Calculated properties

We ran PBE on Ni₆AlSn₆ [P6/mmm] and found that its largest spin moment on one atom is 0.000 μB. When In3AlAs4 [P3m1] is calculated with PBEsol, the formation energy is -0.23 eV/atom. When BaCaVO4 [I4mm] is calculated with PBE (remark: doubtful: the k-mesh, or the interpolation on it, may be too coarse), the density of states within about 0.2 eV of the Fermi level is 0.363 states/eV per atom. When ordered Zr₀.₂₅Ti₀.₇₅N [C2/m] is calculated with PBE, the volume is 10.3 Å³/atom. When wurtzite CdS [P6₃mc] is calculated with HSE06, the calculated band gap is 1.93 eV. In the lab, it shows a band gap of 2.42 eV. When Pb₂ZrTiO₆ [Pmm2] (+1.6% biaxial strain in the (001) plane, other dimensions held) is calculated with WC (remark: doubtful), the electron effective mass is 1.02 m_e. We ran PBEsol on TaNbN [P4/nmm] (+2% biaxial strain in the (110) plane, other dimensions held) and found that its mean distance to the nearest neighbour is 2.230 Å, its shortest distance from Nb to its first shell of neighbours is 2.237 Å and its longest distance from Nb to its first shell of neighbours is 2.237 Å. We ran PET-OMAD-S (machine-learned potential) on PbZn₃S₄ [R3m] (remark: without LO-TO splitting) and found that its highest zone-center phonon is 337 cm-1. We ran PBEsol on Cs₄BiTaCl₁₂ [P3̄m1] and found that its formation energy is -1.66 eV/atom. We ran r2SCAN on ordered Sn₀.₅Ge₀.₅Te [C2/m] (R-3m order) and found that its volume is 29.4 Å³/atom. When PbSi₄C₅ [R3m] is calculated with PBE, the density is 5.273 g/cm³, the mean distance to the nearest neighbour is 1.914 Å, the lattice constant a is 3.218 Å, the lattice constant c is 40.00 Å and the mean distance from the Pb site to its 4 nearest neighbours is 2.185 Å. We ran r2SCAN on ordered Zr₀.₅Ti₀.₅O₂ [C2/m] and found that its volume is 13.0 Å³/atom. When TmCoAl [Amm2] is calculated with PBE, the lattice constant a is 8.366 Å, the lattice constant b is 5.339 Å and the lattice constant c is 9.128 Å. When BaAl₂SnO₆ [P4/mmm] is calculated with PBEsol (remark: doubtful: it includes the strain energy of another functional's geometry), the formation energy is -2.33 eV/atom. When HfTaMoC₃ [C2/c] (+1% uniaxial strain along [010]) is calculated with PET-MAD-S 1.6 (machine-learned potential), the volume is 11.2 Å³/atom. We ran HSE03 on KTi₂TaO₆ [P4mm] (at 10 GPa) (remark: not the ground state) and found that its magnetic moment is 0.19 μB/atom. When delafossite AgTaN₂ [R3̄m] (-0.5% biaxial strain in the (11-20) plane) is calculated with PET-MAD-S 1.6 (machine-learned potential), the energy relative to the unstrained cell is 0.887 meV/atom and the mean in-plane stress, positive in tension is -2.117 GPa. When ordered Sn₀.₅Ge₀.₅ [F4̄3m] is calculated with revTPSS, the bulk modulus is 52 GPa. When ordered MgS₀.₅Se₀.₅ [P3m1] is calculated with PBEsol, the volume is 24.3 Å³/atom. We ran LDA on Ga₃Te₄ [Fd3̄m] (remark: without LO-TO splitting) and found that its highest zone-center phonon is 185 cm-1. We ran r2SCAN on LiTiCo₆C₂ [P4/mmm] and found that its calculated band gap is 0.00 eV. When AlSbO₄ [P4̄2₁m] is calculated with PBEsol, the calculated band gap is 2.26 eV. We ran RPBE on MnFe₃ [P4/mmm] (+1% biaxial strain in the (110) plane) and found that its volume is 11.6 Å³/atom. When MoNiSi [F-43m] (on the lattice of TaNiSi) is calculated with revPBE, the magnetic moment is 0.59 μB/atom. When Fe₂Co₃Pt [Cmmm] (-0.8% biaxial strain in the (100) plane) is calculated with EAM (force field), the energy relative to the unstrained cell is 1.852 meV/atom and the mean in-plane stress, positive in tension is -3.308 GPa. When FeNiSi₄ [P4/mmm] is calculated with r2SCAN, the volume is 12.7 Å³/atom. When a 2D slab of KI is calculated with PBE, the calculated band gap is 4.13 eV. When B2 LuIr [Pm3̄m] is calculated with BLYP (remark: doubtful: the k-mesh, or the interpolation on it, may be too coarse), the density of states within about 0.2 eV of the Fermi level is 0.231 states/eV per atom and the mean Fermi velocity is 2.268 10⁵ m/s. When ordered AlP₀.₅Sb₀.₅ [P4/mmm] (at 3 GPa) is calculated with optB88-vdW, the calculated band gap is 0.00 eV. When HfNb [R3̄m] is calculated with PET-OMAD-S (machine-learned potential), the formation energy is 0.22 eV/atom. We ran PBEsol on Zn2GeSiN4 [P21] (+2.25% shear strain between [001] and [010]) and found that its electron effective mass is 0.26 m_e. When Ru₇Ni₃ [Amm2] (-0.8% biaxial strain in the (100) plane) is calculated with PET-OMat-S (machine-learned potential), the volume is 12.8 Å³/atom.